ordered Ga0.5Al0.5N (P3m1) by r²SCAN => electronic permittivity by r2SCAN 4.75; vs lab value: Ga0.5Al0.5N (alloy, P63mc): electronic permittivity = 4.4 (film, in the basal plane, infrared ellipsometry)
Ti2InN (P63/mmc), interstitial F by r²SCAN => volume that one added F atom takes up 12.8 Å³, change of the cell's net moment with one F atom added 0.00 μB
SrPd3P2 (C2/m), (001) surface by RPBE => adsorption energy of H by RPBE -0.15 eV
Mg2PdCd2 (I4/mmm), (1 1 0) surface by r²SCAN => surface energy 0.75 J/m²
Gd2O2(SeO4) (I-42m) by HSE06 => calculated band gap 5.56 eV
ZnMnSn2O6 (R3) by r²SCAN => bulk modulus 163 GPa
Ti2Zn2Al (P4/m) by r²SCAN => magnetic moment 0.00 μB per atom
Zr6AuIn (Pm-3) by r²SCAN => volume 21.6 Å³ per atom